Computed values

Within DFT (PBEsol), Ni₃Si in I4/mmm, no. 139 (in the unit cell of Ni₃Ge) is found to have a net spin moment of 0.00 μB per atom.
ZrTiCl6 in Fm-3m was studied in SOGGA (remark: not the ground state), where its net spin moment equals 0.25 μB per atom.
Within vdW-DF, Ni₄SnSiO₈ in F4̄3m, no. 216 (under 4 GPa) is found to have a net spin moment of 0.57 μB per atom.
Within BLYP, C15 YNi₂ (in the CmNi2 lattice) is found to have a net spin moment of 0.00 μB per atom.
Within r2SCAN meta-GGA, LiFeF₆ in R3̄, no. 148 (+5.4% shear deformation between [0001] and [112̄0]) is found to have a net spin moment of 0.38 μB per atom.
Mg2Mn2S3Se in R3m was studied in r2SCAN+rVV10 (remark: not the ground state), where its net spin moment equals 1.25 μB per atom.
Sc₃Zr₂TiCo₆ in Cmmm, no. 65 was studied in DFT (PBEsol), where its net spin moment equals 0.23 μB per atom.
TaCrSiC₃ in P3m1, no. 156 was studied in r2SCAN meta-GGA, where its net spin moment equals 0.40 μB per atom.
TiSiCSn in R3m, no. 160 was studied in MS2, where its net spin moment equals 0.44 μB per atom.
CoRh₂Au in I4̄m2, no. 119 was studied in PBEsol+SOC, where its net spin moment equals 0.79 μB per atom.
MnSi₄ in Im3̄m, no. 229 (in the unit cell of MnGe₄) was studied in DFT-LDA, where its net spin moment equals 0.47 μB per atom.
Within r2SCAN meta-GGA, BaCo₂Sb₂ in I4/mmm, no. 139 is found to have a net spin moment of 0.42 μB per atom.
Within r2SCAN+rVV10, Mg3NiO4 in Pm-3m (+1.5% uniaxial strain along [110]) is found to have a net spin moment of 0.00 μB per atom.
Fr₂RhF₅ in P4/mmm, no. 123 (-3% (001) biaxial strain) was studied in HSE06 hybrid DFT, where its net spin moment equals 0.00 μB per atom.
Au₂AgCoIn₂ in P4̄m2, no. 115 was studied in r2SCAN meta-GGA (remark: not the ground state), where its net spin moment equals 0.34 μB per atom.
Within r2SCAN meta-GGA, Ti₃Co₂Cu in P4/mmm, no. 123 (-3% (001) biaxial strain) is found to have a net spin moment of 0.17 μB per atom.
Within r2SCAN+D3(BJ)-ATM, YMoO₃ in Pnma, no. 62 (+2.4% strain along [001], no Poisson relaxation) (remark: not the ground state) is found to have a net spin moment of 0.60 μB per atom.
Within HSE06 hybrid DFT, Ba2FeO2F2 in I4/mmm (on the lattice of Sr2FeO2F2) is found to have a net spin moment of 0.57 μB per atom.
Mn₃WV₈ in P4̄m2, no. 115 was studied in DFT (PBEsol), where its net spin moment equals 0.41 μB per atom.
Within r2SCAN+rVV10, FeCuC5N6O in I4mm (+1.2% biaxial strain in the (001) plane) is found to have a net spin moment of 0.07 μB per atom.
Within r2SCAN meta-GGA, La₂Cr₂O₃Se₂ in I4/mmm, no. 139 (remark: not the ground state) is found to have a net spin moment of 0.89 μB per atom.
VPbO₂ in R3̄m, no. 166 (uniaxial strain ∥ [11̄00]: +3%) was studied in DFT (PBEsol), where its net spin moment equals 0.44 μB per atom.
GdTaO₄ in P2/c, no. 13 (+1.5% shear deformation between [010] and [100]) was studied in OFR2, where its net spin moment equals 1.17 μB per atom. As measured, unstrained GdTaO4 (C2/c) has a saturation moment per atom of 1.147 μB (powder, saturating magnetisation at 2 K and 9 T).
Cs₂KCuF₆ in Fm3̄m, no. 225 (-1.6% (111) biaxial strain) was studied in WC, where its net spin moment equals 0.20 μB per atom.